Simulation summary

tetragonal thallium monoselenide (No. 140)
functional: LAK
calculated minimum direct band gap: 1.33 eV
measured: smallest direct gap = 0.99 eV (in the basal plane, polarised optical measurement)

(NH4)6Sb4(SO4)3F12 (No. 143)
functional: PBEsol
electronic part of the relative permittivity (εel): 2.64

CuCd(SeO3)2 (P21/c)
functional: SCAN
a-axis lattice constant: 7.496 angstrom
b lattice parameter: 10.440 angstrom
unit-cell parameter c: 7.261 angstrom
β: 93.71 degrees

ordered chalcopyrite zinc tin phosphide
functional: OFR2
remark: without LO-TO splitting
highest-frequency Γ mode without LO–TO splitting: 352 cm^-1

gamma-Ge3N4 (Fd-3m)
functional: HSEsol
a-axis lattice constant: 8.143 angstrom
measured: a = 8.213 Å (powder, X-ray diffraction)

Cs2PdSe8 (I41/acd)
functional: AM05
formation enthalpy: -0.51 eV per atom

tetragonal CsPb2Br5 (I4/mcm)
functional: AM05
mean atomic volume: 35.8 Å3/atom

delta3-molybdenum mononitride
functional: PBE+U, Reuss's bound, as under hydrostatic pressure
bulk modulus B0: 204 GPa
measured: bulk modulus = 335 GPa (hexagonal delta, powder, synchrotron XRD in diamond-anvil cell)

LiBaB9O15 (No. 167), at the r2SCAN geometry
functional: HISS
calculated minimum direct band gap: 8.33 eV

tetratitanium heptoxide (Ti4O7) (No. 2)
functional: LAK
mean atomic volume: 10.8 Å3/atom
measured: volume = 10.57 Å³/atom (diffraction)

GdCOB (Ca4GdO(BO3)3) (No. 8)
functional: HSEsol
static k value: 10.2
measured: static permittivity = 14 (along b, free permittivity ε22)

AlB2-type hafnium diboride
functional: revTPSS
mean atomic volume: 9.8 Å3/atom
measured: volume = 9.90 Å³/atom (diffraction)

413 MAX phase AlTi4N3
functional: rVV10
mean atomic volume: 11.5 Å3/atom
measured: volume = 11.33 Å³/atom (diffraction)

α-germanium monosulfide
functional: HSE06+D3
remark: D3 may have made this false
mean atomic volume: 21.2 Å3/atom
measured: volume = 20.54 Å³/atom (diffraction)

delta′-LiAl3 (Pm-3m)
functional: r2SCAN
elastic tensor component C33: 148 GPa
elastic tensor component C44: 46.1 GPa
elastic tensor component C66: 46.1 GPa

rock-salt CsF (Fm-3m), on the r2SCAN+rVV10 structure
functional: r2SCAN
electronic part of the relative permittivity (εel): 2.31
measured: electronic permittivity = 2.16

monoclinic cadmium metasilicate
functional: rev-vdW-DF2
a-axis lattice constant: 7.002 angstrom
b lattice parameter: 7.319 angstrom
unit-cell parameter c: 15.147 angstrom
β: 94.75 degrees
measured: a = 6.946, b = 7.256, c = 15.07 Å (on the paper's own axes)

cerium nickel carbide (CeNiC2) (No. 38)
functional: OFR2
a-axis lattice constant: 3.802 angstrom
b lattice parameter: 4.508 angstrom
unit-cell parameter c: 5.951 angstrom
measured: a = 3.874, b = 4.546, c = 6.159 Å (orthorhombic Amm2, 293 K, single crystal XRD, on the paper's own axes)

BeSO4 (I-4)
functional: BLYP
formation enthalpy: -1.81 eV per atom
measured: formation enthalpy = -1197 kJ/mol (298 K)

yttrium nickel germanide (YNiGe3) (No. 65)
functional: revPBE+D3
a-axis lattice constant: 4.041 angstrom
b lattice parameter: 21.463 angstrom
unit-cell parameter c: 4.011 angstrom
measured: a = 4.06, b = 21.529, c = 4.063 Å (SmNiGe3-type orthorhombic, powder XRD, on the paper's own axes)

lithium metagermanate (Li2GeO3) (No. 36)
functional: HSE06
static k value: 6.5
measured: static permittivity = 9.5 (single crystal, SAW substrate)

bütschliite K2Ca(CO3)2
functional: r2SCANh
mean atomic volume: 13.6 Å3/atom
measured: volume = 13.76 Å³/atom (diffraction)

alpha-tantalum hemicarbide
functional: PBE+D3
a-axis lattice constant: 3.097 angstrom
unit-cell parameter c: 4.924 angstrom
measured: a = 3.106, c = 4.946 Å (293 K, diffraction)

beta-brass (CuZn) (No. 221)
functional: rVV10
formation enthalpy: -0.08 eV per atom
measured: formation enthalpy = -23 kJ/mol, or -0.12 eV/atom

LaRu4P12 (Im-3)
functional: revPBE
formation enthalpy: -0.67 eV per atom

xenotime holmium phosphate
functional: optB88-vdW
remark: without LO-TO splitting
highest-frequency Γ mode without LO–TO splitting: 1021 cm^-1
measured: highest zone-centre phonon = 1055 cm⁻¹ (295 K, micro-Raman)

Zn3P2S8 (P-4n2)
functional: PBE+D3
a-axis lattice constant: 7.704 angstrom
unit-cell parameter c: 9.100 angstrom
measured: a = 7.823, c = 9.053 Å (diffraction)

δ-niobium nitride
functional: PBE
elastic tensor component C33: 669 GPa
elastic tensor component C44: 73.8 GPa
elastic tensor component C66: 73.8 GPa
measured: C44 = 117 GPa (295 K, neutron scattering)

A15 trivanadium silicide (No. 223)
functional: r2SCAN+rVV10
bulk modulus B0: 210 GPa
measured: bulk modulus = 176 GPa (300 K)

CsSc(SeO3)2 (Pnma)
functional: r2SCAN0
a-axis lattice constant: 17.555 angstrom
b lattice parameter: 5.597 angstrom
unit-cell parameter c: 7.010 angstrom
measured: a = 17.48, b = 5.604, c = 6.992 Å (298 K, diffraction, on the paper's own axes)

rock-salt CoO (Fm-3m), on the r2SCAN+U structure
functional: r2SCAN+U with independent particles and G0W0's gap, at long wavelengths
refractive index: 2.32
Δn: 0.0281
measured: refractive index = 2.33 (B1, at 589 nm)

mcconnellite (cuprous chromite)
functional: B3LYP
calculated minimum direct band gap: 3.85 eV
measured: smallest direct gap = 3.24 eV (powder, 295 K, diffuse reflectance)